Calculations on B₂AlP₂Sb (I-4m2) with GGA-PBEsol yield a formation energy of 0.0 eV per atom.
Calculations on scheelite-type zirconium(IV) silicate with GGA-PBEsol yield an elastic Debye temperature of 716.6 K. Experiment gives ZrSiO4 (zircon, I41/amd) a Debye temperature of 725 K (from elastic constants set iii).
Calculations on AgAl (R-3m) with EAM (force field) yield a volume of 17 Å³ per atom. Experiment gives it a volume of 17.18 Å³/atom (diffraction).
Calculations on LaRu2Si2 (I4/mmm) with PET-OMAD-S (machine-learned potential) yield an elastic constant C44 of 67.81 GPa, a Poisson's ratio (Hill average) of 0.282, a longitudinal speed of sound in a polycrystal of 5.303 km/s, a transverse speed of sound in a polycrystal of 2.922 km/s and an elastic Debye temperature of 374.3 K. In the lab, it shows a Debye temperature of 320 K (polycrystal, calorimetric, low-temperature specific heat).
With GGA-PBE, we obtain for ilmenite cadmium metatitanate a volume of 12 Å³ per atom. Experiment gives CdTiO3 (R-3) a volume of 11.85 Å³/atom (diffraction).
Calculations on B2 PdCu (Pm-3m) (+1% uniaxial strain along [110]) with r²SCAN (remark: without LO-TO splitting) yield a highest zone-center phonon of 217 cm⁻¹.
With GGA-PBEsol, we obtain for C40 chromium disilicide a volume of 12 Å³ per atom. In experiments on it, the volume is 12.02 Å³/atom (diffraction).
Calculations on rock-salt scandium(III) nitride (Fm-3m) (under an applied pressure of 6 GPa) with LDA yield a volume of 11 Å³ per atom. Measurements on ScN (Fm-3m) at ambient pressure find a volume of 10.94 Å³/atom (diffraction).
Calculations on HfNbC₂ (P4/mmm) with r²SCAN yield a resistivity times mean free path, ρλ (mean over directions) of 10.25 10⁻¹⁶ Ω m², a resistivity times mean free path, ρλ (in the basal plane) of 10.96 10⁻¹⁶ Ω m², a resistivity times mean free path, ρλ (along c) of 9.085 10⁻¹⁶ Ω m², a Poisson's ratio (Hill average) of 0.202, a longitudinal speed of sound in a polycrystal of 7.305 km/s and a transverse speed of sound in a polycrystal of 4.465 km/s.
Calculations on VWGe₄ (P4/mmm) with r²SCAN yield a calculated band gap of 0.0 eV.
Calculations on AuCu3-type LaBi₃ with PET-OMAD-S (machine-learned potential) yield a longitudinal speed of sound in a polycrystal of 2.483 km/s, a transverse speed of sound in a polycrystal of 0.978 km/s and an elastic Debye temperature of 105.6 K.
With PBE0, we obtain for B₂NP (P3m1) ((0001) plane strained biaxially by +1.5%, remaining dimensions unchanged) a calculated band gap of 2.2 eV.